DFT results

1. Mg4In3Ga2, (110) film, ~8 Å thick, indexed on the ordered crystal's axes, outermost In replaced by Hg: HSE06 calculated band gap 0.00 eV
2. Mo3S2Se3Te in Cm, sheet, 1 layer: HISS calculated band gap 1.96 eV
3. BaAgBi in P-6m2, (11-20) surface, 12.2 Å film: N12-SX calculated band gap 0.00 eV
4. MnTiO3 in Pnma, (100) surface, 10.6 Å film: PBEsol+DMFT (remark: not the ground state; doubtful: the cells may differ in a second way, such as a distortion that only some of them made, so their differences needn't come from the stated change) calculated band gap 3.17 eV
5. RbKCu2H4 in F-43m, No. 216: LDA (remark: doubtful: the cell's symmetry or starting geometry may have kept it from a lower structure) calculated band gap 2.40 eV
6. dinickel silicide in Pmmn, No. 59: HSEsol calculated band gap 0.00 eV; vs experimental value: Ni2Si (Pnma): band gap = 0 eV (metallic, no gap)
7. Ca2Ag in I4/mmm, No. 139, (100) facet, film thickness 5.5 Å: HISS calculated band gap 0.00 eV
8. Nb8Sn in I4/mmm, (100) surface, 9.8 Å film: HSE12 calculated band gap 0.00 eV
9. Ba2TiMnSe6 in P-3m1, No. 164: PBEsol+DMFT calculated band gap 0.00 eV
10. SrMnRhGe2, (100) film, thickness ≈ 8 Å, Fe substituted for the outermost Mn: PBEsol calculated band gap 0.00 eV
11. Ga2Sn2Bi in I4/mmm, No. 139, (101) facet, film thickness 11.2 Å: r2SCAN calculated band gap 0.00 eV
12. Cd6S2Se3Te in P31m, No. 157: rSCAN calculated band gap 1.22 eV
13. ScAuGa in P63/mmc, No. 194, (11-20) facet, film thickness 8.8 Å: HSE06 calculated band gap 0.00 eV
14. Fe3Ni in Immm, No. 71: PBEsol+DMFT calculated band gap 0.00 eV
15. NaAlSe2 in I-42d, No. 122, (110) facet, film thickness 9.4 Å: MVS calculated band gap 3.85 eV
16. LaYCu2Si2, (11-20) film, ~8 Å thick, indexed on the ordered crystal's axes, outermost Cu replaced by Ag: HSE06 calculated band gap 0.00 eV
17. cadmium oxide in I4/m, No. 87: HSE06 calculated band gap 1.59 eV; vs experimental value: CdO (Fm-3m): optical gap = 2.5 eV
18. SrGaTaO5 in C2/c, No. 15: DD-RSH-CAM calculated band gap 6.55 eV
19. Mg5In6Ga in Immm, No. 71, (001) facet, film thickness 13.5 Å: HSE06 calculated band gap 0.00 eV
20. Y6In2N in Fm-3m, No. 225, (111) facet, film thickness 16.6 Å: HSE06 calculated band gap 0.00 eV
21. hexagonal ScRuSi: OFR2 calculated band gap 0.00 eV; vs experimental value: ScRuSi (Pnma): band gap = 0 eV (a metal, no gap)
22. In3Ga2As5 in C2, (100) surface, 18.7 Å film: HSE06 calculated band gap 1.27 eV
23. MoPt5 in P-62m, No. 189, (10-10) facet, film thickness 4.1 Å: HSE06 calculated band gap 0.00 eV
24. Cs2In2As2O in C2/m, No. 12, (010) facet, film thickness 6.5 Å: HSEsol calculated band gap 1.44 eV